## BiGa13As12 (space group R3, no. 146)
r2SCAN results
formation energy: -0.41 eV per atom

## Ba4Ga3TcO12 (space group Im-3m)
r2SCAN results
bulk modulus: 148 GPa

## Ti2Zn3GeN6(010) slab (space group Cm, no. 8)
r2SCAN results
surface energy: 1.79 J/m²

## pyrochlore Ta2Hg2O7
r²SCAN+rVV10 results
density: 10.19 g/cm³
energy above competing phases: -26 meV/atom
cohesive energy: 5.67 eV/atom

## FeNi2 (space group I4/mmm)
r2SCAN results
largest atomic moment: 2.97 μB
magnetisation: 1.50 T
size of the spin polarisation at Fermi level: 55 %
lead of parallel spins over the best other order: 51 meV per magnetic atom
observed: FeNi2 (alloy, Fm-3m): saturation moment per atom 1.444 μB (2 K, SQUID)

## Hf2Sc2CaN5 (space group C2/m, no. 12)
r2SCAN results
formation energy: -2.01 eV per atom

## TiTbSi (space group P4/nmm, no. 129), elements: metals
r2SCAN results
energy of the cheapest swap of two unlike atoms: 1.96 eV

## RbNaBa5Sc4Sn4 (space group I4mm)
r²SCAN+rVV10 results
density: 4.04 g/cm³
energy above competing phases: 54 meV/atom
cohesive energy: 3.47 eV/atom
states at Fermi level: 0.50 per eV per atom

## In4NiK(112) slab (space group Cmcm, no. 63), non-spin-polarized
r2SCAN results
work function: 3.28 eV

## Rb3NbTeS3 (space group Pmc21)
r²SCAN+rVV10 results
formation energy: -1.34 eV per atom

## Li4WO5 (space group P-1)
r²SCAN, at 300 K with vibrations results
volume at 300 K with vibrations by r2SCAN: 9.13 Å³ per atom

## Co2Fe7 (space group P-3m1, no. 164)
r2SCAN results
bulk modulus: 195 GPa

## BiGaF8 (space group C2/m)
r²SCAN+rVV10 results
volume: 15.0 Å³ per atom

## half-Heusler IrHfAs (space group F-43m, no. 216)
r2SCAN results
bulk modulus: 178 GPa

## NiAs-type MgSe (space group P63/mmc)
G0W0 with spin-orbit coupling results
calculated band gap: 4.01 eV
observed: MgSe (zinc blende, F-43m): band gap 4.05 eV (300 K)

## V2La2NaKO8 (space group P4mm, no. 99)
r2SCAN results
calculated band gap: 0.76 eV

## Ca6Lu4CoNi15GaSi3 (space group P-1)
r2SCAN results
bulk modulus: 109 GPa

## CdMgTe2 (space group R32, no. 155)
r²SCAN+rVV10 results
density: 3.84 g/cm³
energy above competing phases: 151 meV/atom
cohesive energy: 2.66 eV/atom

## AlNiCo3Si3 (space group Pm, no. 6)
r2SCAN results
formation energy: -0.38 eV per atom

## Ti13Si3B20 (space group P-6m2, no. 187)
r2SCAN results
net magnetic moment: 0.00 μB per atom

## Ta2TiSc2Si4 (space group Pnma, no. 62)
r2SCAN results
density: 6.84 g/cm³
energy above competing phases: 19 meV/atom
cohesive energy: 6.08 eV/atom
states at Fermi level: 0.48 per eV per atom

## HfCu2Si2 (space group P-3m1)
r2SCAN results
formation energy: -0.20 eV per atom

## SrN2 (space group I4/mmm)
r2SCAN results
bulk modulus: 75 GPa
observed: bulk modulus 78 GPa (298 K, synchrotron powder XRD in a diamond-anvil cell)

## ZnMgO2 (space group Pna2_1, no. 33)
r²SCAN+rVV10 results
net magnetic moment: 0.00 μB per atom

## Hf3SnO8 (space group Pmmm), (100) surface
r2SCAN results
surface energy: 1.35 J/m²

## Cu17NiGe2(001) slab (space group Pmm2, no. 25)
r2SCAN results
remark: on the Ni2Cu2Ge side of (001), next to Ni
barrier to splitting gaseous H2O in r2SCAN: 0.35 eV
barrier to splitting adsorbed H2O in r2SCAN: 0.92 eV
transition-state energy for splitting H2O in r2SCAN: 0.35 eV

## W3NaSe3 (space group P6_3/m, no. 176)
r²SCAN+rVV10 results
net magnetic moment: 0.00 μB per atom

## ScSbO3 (space group Pnma, no. 62)
HSE06+D3 results
volume: 13.1 Å³ per atom

## Tl6Si2O7 (space group P-3), (21-30) surface
r2SCAN results
surface energy: 0.20 J/m²

## Al8Cu4Y(310) slab (space group I4/mmm, no. 139)
r2SCAN results
work function: 4.24 eV

## CdMgAs4 (space group F222, no. 22)
r2SCAN results
volume: 24.8 Å³ per atom

## V4Mg5O9 (space group P-31m, no. 162)
r2SCAN results
volume: 9.6 Å³ per atom